Simulation summary

hexagonal Mn₂Zr [P6₃/mmc, no. 194]
functional: r2SCAN
cell volume per atom: 16.6 A^3/atom

SrYAuSe3 [Pnma]
functional: r2SCAN+rVV10
cell volume per atom: 25.0 A^3/atom

FeₓTa₁₋ₓB (x = 0.5) [Cmcm, no. 63], random alloy
functional: r2SCAN
cell volume per atom: 10.0 A^3/atom

orthorhombic diphosphorus pentoxide (P₂O₅) [Fdd2, no. 43]
functional: r2SCAN
cell volume per atom: 12.7 A^3/atom
measured: volume = 12.45 Å³/atom (diffraction)

Ni5O6 [C2/m]
functional: r2SCAN
cell volume per atom: 9.5 A^3/atom

rhombohedral PaHCl₂ [R3m, no. 160]
functional: r2SCAN+rVV10
cell volume per atom: 20.8 A^3/atom

(YₓSc₁₋ₓ)₂O₃ (x = 0.104) [Ia3̄, no. 206], random alloy
functional: r2SCAN
cell volume per atom: 12.2 A^3/atom

CdTe₁₋ₓSeₓ (x = 0.514) [F4̄3m, no. 216], random alloy
functional: r2SCAN+rVV10
cell volume per atom: 31.3 A^3/atom

monoclinic CeCs₄O₄ [C2/m, no. 12]
functional: r2SCAN+rVV10
cell volume per atom: 24.2 A^3/atom

YₓSr₁₋ₓB₆ (x = 0.5) [Pm3̄m, no. 221], random alloy
functional: r2SCAN
cell volume per atom: 10.1 A^3/atom

GdₓDy₁₋ₓVO₃ (x = 0.75) [Pnma, no. 62], random alloy
functional: r2SCAN+U
cell volume per atom: 11.4 A^3/atom

PbₓZn₁₋ₓSe (x = 0.933) [Fm3̄m, no. 225], random alloy
functional: r2SCAN+rVV10
cell volume per atom: 28.6 A^3/atom

Ca₂Ga₀.₅Al₁.₅O₅ [Ima2, no. 46], random alloy
functional: r2SCAN
cell volume per atom: 11.5 A^3/atom

LiRuCl2F4 [P-421m]
functional: r2SCAN+rVV10
cell volume per atom: 14.8 A^3/atom

NiₓRh₁₋ₓAl (x = 0.233) [Pm3̄m, no. 221], random alloy
functional: r2SCAN
cell volume per atom: 12.9 A^3/atom

CdₓZn₁₋ₓTe (x = 0.257) [F4̄3m, no. 216], random alloy
functional: r2SCAN+rVV10
cell volume per atom: 29.7 A^3/atom

Sc(NiₓPd₁₋ₓ)₂Sn (x = 0.25) [Fm3̄m, no. 225], random alloy
functional: r2SCAN
cell volume per atom: 16.9 A^3/atom

GdTiₓGa₁₋ₓO₃ (x = 0.875) [Pnma, no. 62], random alloy
functional: r2SCAN+U
cell volume per atom: 11.8 A^3/atom

ZnSnSbP [I4̄2d, no. 122], random alloy
functional: r2SCAN+rVV10
cell volume per atom: 26.4 A^3/atom

tetragonal Au₂CaF₁₂ [P4̄m2, no. 115]
functional: r2SCAN+rVV10
cell volume per atom: 15.6 A^3/atom
measured: volume = 14.15 Å³/atom (diffraction)

Cu₃V₀.₅P₁.₅O₈ [P1̄, no. 2], random alloy
functional: r2SCAN
cell volume per atom: 11.2 A^3/atom

Mo9O26 [P2/c]
functional: r2SCAN
cell volume per atom: 14.3 A^3/atom
measured: volume = 13.86 Å³/atom (diffraction)

GeₓZr₁₋ₓO₂ (x = 0.929) [P4₂/mnm, no. 136], random alloy
functional: r2SCAN
cell volume per atom: 9.6 A^3/atom

NiₓCu₁₋ₓWO₄ (x = 0.625) [P2/c, no. 13], random alloy
functional: r2SCAN+U
cell volume per atom: 10.8 A^3/atom